Simulation summary

trigonal ordered MoSe1.5Te0.5 (P3m1), Br on the Se site (BrSe) (site 1 of 3), (0001)-oriented, in-plane biaxial strain of -3%, 1 of 12 sites doped by PBE+D3(BJ) => length of lattice vector a 3.231 Å, c-axis length 13.15 Å, mean distance between the dopant and its 3 nearest neighbours 2.600 Å, atomic volume change ΔΩ/Ω_0 0.169 %
HfSnS4 (P3m1), Zr substituting for Hf, 1 in 4 by PET-MAD-S 1.6+D3(BJ) (machine-learned potential) => substitutional energy 0.01 eV
SbBr3 (R-3), Sn substituting for Sb, 1 in 8 by r2SCAN+D3(BJ) => length of lattice vector a 7.101 Å, c-axis length 19.10 Å, mean distance between the dopant and its 6 nearest neighbours 2.811 Å, atomic volume change ΔΩ/Ω_0 -2.292 %
trigonal AlGaInAs3 (P3m1), (11-20) surface plane, 6.3 Å thick film by revPBE+D3(BJ) => calculated smallest valence-to-conduction band gap at the same k-point 0.718 eV
B2 SiRu, (1 1 0) surface plane, 4.1 Å thick film by DFT-PBEsol => near-Fermi-level density of states (DOS, window half-width ≈ 0.2 eV) 0.790 states/eV per atom
Ti2SiGe, (010) film, about 7 Å thick (on the ordered crystal's own axes) by DFT (LDA) => near-Fermi-level density of states (DOS, window half-width ≈ 0.2 eV) 0.756 states/eV per atom
CrTa3Se8, As on the Se site (AsSe) (site 3 of 4) in a sheet, 1/24 substitution by DFT (LDA) (remark: doubtful) => substitutional energy 1.09 eV
hexagonal tantalum digermanide (TaGe2) (P6222), (0001) surface plane, 6.7 Å thick film by DFT-r2SCAN => E_vac − E_F 4.34 eV
L12 Ir3Zr (Pm-3m), (1 1 1) surface plane, 6.9 Å thick film by BLYP => near-Fermi-level density of states (DOS, window half-width ≈ 0.2 eV) 1.191 states/eV per atom
hexagonal tungsten mononitride (WN) (P63mc) by DFT-PBE => average volume per atom 11.9 Å³ per atom [measured: WN (P-6m2): volume = 10.23 Å³/atom (diffraction)]
Y2C2IBr, S on the Br site (SBr) in a sheet, 1/4 substitution by DFT (LDA) => near-Fermi-level density of states (DOS, window half-width ≈ 0.4 eV) 0.239 states/eV per atom
triclinic Ga2InAl3N6 (P1) by DFT-PBE => calculated density 4.917 g cm⁻³, average distance from each atom to its closest neighbor 1.930 Å, length of lattice vector a 5.225 Å, b lattice parameter 5.592 Å, c-axis length 5.594 Å, mean interatomic distance between gallium and its 4 nearest neighbouring atoms 1.978 Å
cubic ordered Hf0.75Zr0.25N (Pm-3m) by DFT-r2SCAN => length of lattice vector a 4.530 Å
tetragonal PbSnO2 (P4/nmm), freestanding sheet, 4 layers thick by DFT (LDA) => electron affinity χ 4.14 eV
ilmenite-type zinc metagermanate by DFT (LDA) (remark: doubtful: it includes the strain energy of another functional's geometry) => E_f -1.86 eV per atom
cubic Fe3Ge (Pm-3m) by DFT-PBE => net spin moment 1.56 μ_B/atom [measured: saturation moment per atom = 1.65 μB (cubic L1_2 (ε1), 0 K)]